monoclinic Cs2NiSe6 (cesium nickel selenide) (No. 12) | hybrid DFT (HSE06) | calculated bandgap 1.3 eV
triclinic KCuP2S6 (No. 1) | DFT (r2SCAN) | magnetic moment per atom 0.0 Bohr magnetons per atom
monoclinic SbSe2I7 (No. 11) | r²SCAN+D4 | calculated bandgap 0.5 eV
tetragonal CoAl2Si (cobalt aluminum silicide) (No. 136) | DFT (PBE) | average volume per atom 15 Å^3/atom
trigonal CsCoFeO4 (cesium cobalt iron oxide) (No. 149) | r²SCAN with spin-orbit coupling in second variation | magnetocrystalline anisotropy constant K (r2SCAN) -0.04 MJ/m³ | r2SCAN MAE per magnetic atom -0.015 meV | orbital magnetic moment of the most magnetic atom (r2SCAN) 0.012 Bohr magnetons
tetragonal Cu2WSe4 (copper tungsten selenide) (No. 121) | DFT (PBE) | magnetic moment per atom 0.0 Bohr magnetons per atom
hexagonal intermetallic BaCu (No. 194) | DFT (r2SCAN) | magnetic moment per atom 0.0 Bohr magnetons per atom
rhombohedral Na5AuAs2 (sodium gold arsenide) (No. 166) | r²SCAN+rVV10 | average volume per atom 23 Å^3/atom
rhombohedral AgMgF3 (silver magnesium fluoride) (No. 148) | DFT (r2SCAN) | mass per unit volume 4.71 g/cm3 | cohesive energy Ec 4.17 eV/atom
TlHgO2Cl (C2/m) | hybrid DFT (HSE06) | magnetic moment per atom 0.0 Bohr magnetons per atom
monoclinic Rb2Ca2O3(O2)5 (No. 6), pH: 7 | a Pourbaix diagram (r²SCAN, with tabulated energies of ions and oxides) | Pourbaix decomposition energy at pH 7 and 1.23 V 0.44 eV/atom | atomic fraction lost to dissolution or gas evolution at pH 7 and 1.23 V (excluding O and H) 100 % | volume ratio of oxygen-containing solid products to the parent phase at pH 7 and 1.23 V 0.0
L21 Ru2TiSn | LAK | calculated Eg,dir − Eg (LAK) 0.13 eV